DFT results

HSE06 hybrid DFT run on orthorhombic RbBaSbO4 (space group P212121) finished: calculated direct band gap = 4.62 eV, calculated E_g (with SOC) = 4.62 eV
r2SCANh run on monoclinic SrCu2SiSe4 (space group C2) finished: calculated direct band gap = 1.91 eV, D_calc = 4.90 g cm⁻³
HSE06 hybrid DFT run on orthorhombic diiron nickel tetraoxide (NiFe2O4) (space group Imma) finished: calculated direct band gap = 2.84 eV
HSE06 hybrid DFT run on rhombohedral PmAlO3 (space group R-3c) (remark: 4f levels left out) finished: calculated direct band gap = 6.06 eV
HSE06 hybrid DFT run on tetragonal ZnBeO2 (space group P41212) finished: calculated direct band gap = 4.59 eV, D_calc = 4.74 g cm⁻³, ΔE vs. competing phases = 61 meV/atom
HSE06 hybrid DFT run on monoclinic Rb2TiO2(OH)2 (space group C2/c) finished: calculated direct band gap = 5.49 eV, calculated E_g (with SOC) = 5.49 eV, D_calc = 3.04 g cm⁻³, ΔE vs. competing phases = 20 meV/atom
HSE06 hybrid DFT run on Li18Cd11In2Sn9S39 (space group P1) finished: calculated direct band gap = 2.20 eV, calculated E_g (with SOC) = 2.20 eV
HSE06 hybrid DFT run on monoclinic Ag2CdSiTe3Se (space group Cm) finished: calculated direct band gap = 1.14 eV, calculated E_g (with SOC) = 0.99 eV
HSE06 hybrid DFT run on SrPdSe (space group Cmcm) finished: calculated direct band gap = 0.99 eV, calculated E_g (with SOC) = 0.87 eV
PBE0 run on rhombohedral La2GaAlO6 (space group R-3) finished: calculated direct band gap = 6.70 eV, calculated E_g (with SOC) = 6.63 eV, D_calc = 6.92 g cm⁻³
HSE06 hybrid DFT run on trigonal PaAlC2 (space group P3m1) finished: calculated direct band gap = 1.79 eV, calculated E_g (with SOC) = 1.30 eV
HSE06 hybrid DFT run on orthorhombic dipotassium monosulfide (K2S) (space group Amm2) finished: calculated direct band gap = 3.24 eV
HSE06 hybrid DFT run on cubic Ca6SnO8 (space group Fm-3m) finished: calculated direct band gap = 4.94 eV, D_calc = 3.75 g cm⁻³, ΔE vs. competing phases = 3 meV/atom
HSE06 hybrid DFT run on monoclinic SrCaInTaO6 (space group Pc) finished: calculated direct band gap = 5.92 eV, calculated E_g (with SOC) = 5.66 eV
HSE06 hybrid DFT run on monoclinic Rb2CaHgF6 (space group P21/c) finished: calculated direct band gap = 5.66 eV, calculated E_g (with SOC) = 5.21 eV
HSE06 hybrid DFT run on monoclinic neodymium orthotantalate (NdTaO4) (space group P21/c) (remark: 4f levels left out) finished: calculated direct band gap = 5.45 eV
HSE06 hybrid DFT run on tetragonal Cs2WNBr5 (space group I4mm) finished: calculated direct band gap = 2.13 eV, D_calc = 4.41 g cm⁻³
HSE06 hybrid DFT run on tetragonal CeZnAsN (space group P4/nmm) finished: calculated direct band gap = 0.77 eV
r2SCAN+rVV10 run on rhombohedral Hg2In8SnSe3S13 (space group R3m) finished: calculated direct band gap = 0.65 eV
HSE06 hybrid DFT run on Y2IrO6 (space group P42/mnm) finished: calculated direct band gap = 1.84 eV
HSE06 hybrid DFT run on monoclinic diholmium tritelluride (Ho2Te3) (space group C2/m) (remark: 4f levels left out) finished: calculated direct band gap = 1.99 eV, calculated E_g (with SOC) = 1.11 eV
HSE06 hybrid DFT run on K3Sr5Sm4AsS11 (space group Pmma) (remark: 4f levels left out) finished: calculated direct band gap = 1.85 eV, calculated E_g (with SOC) = 1.80 eV
r2SCAN+rVV10 run on monoclinic GaO(NH2) (space group P2) finished: calculated direct band gap = 3.24 eV
HSE06 hybrid DFT run on silica sodalite (SiO2) (space group Im-3m) finished: calculated direct band gap = 7.17 eV; vs experiment: SiO2 (P42/mnm): optical gap = 8.75 eV (single crystal, 290 K, optical absorption threshold)